Calculated properties

hybrid DFT (HSE06) run on In₂BNAs₂ in Cm finished: calculated VBM–CBM gap = 0.00 eV
hybrid DFT (HSE06) run on PdPt₃Zn₄ in P4/mmm, at the lattice parameters of PdAu₃Zn₄ finished: calculated VBM–CBM gap = 0.00 eV
hybrid DFT (HSE06) run on Ti2PdAu in Fm-3m, on the lattice of Sc2PdAu finished: calculated VBM–CBM gap = 0.00 eV
HISS run on Bi4As2Se3O in Cm finished: calculated VBM–CBM gap = 0.93 eV
hybrid DFT (HSE06) run on YNaSTe in R3m, at the lattice parameters of YInSTe finished: calculated VBM–CBM gap = 2.16 eV
PBEsol+DMFT run on Y₂RuSi in P4/mmm finished: calculated VBM–CBM gap = 0.00 eV
hybrid DFT (HSE06) run on γ-triphosphorus pentanitride, [100] axis strained uniaxially by -1% finished: calculated VBM–CBM gap = 4.17 eV [lab value: P3N5 (amorphous): optical gap 5.1 eV (film, approximate value)]
AK13 run on tricalcium tungstate in C2/m, [100] axis strained uniaxially by +3% finished: calculated VBM–CBM gap = 3.67 eV [lab value: unstrained Ca3WO6 (P21/c): band gap 3.6 eV (powder, diffuse reflectance)]
DFT (r2SCAN) run on ordered Cu₂ZnSi₀.₅Ge₀.₅Se₂.₅S₁.₅ in P1 finished: calculated VBM–CBM gap = 0.79 eV
hybrid DFT (HSE06) run on Ba2LuSbO6 in Fm-3m finished: calculated VBM–CBM gap = 5.41 eV
DFT (LDA) run on TiPdIrAu in I-4m2, on the lattice of TiPdNiAu finished: calculated VBM–CBM gap = 0.00 eV
DD-RSH-CAM run on AgAlSnSe4 in I-4 finished: calculated VBM–CBM gap = 2.45 eV [lab value: AgAlSnSe4 (tetragonal): band gap 1.85 eV]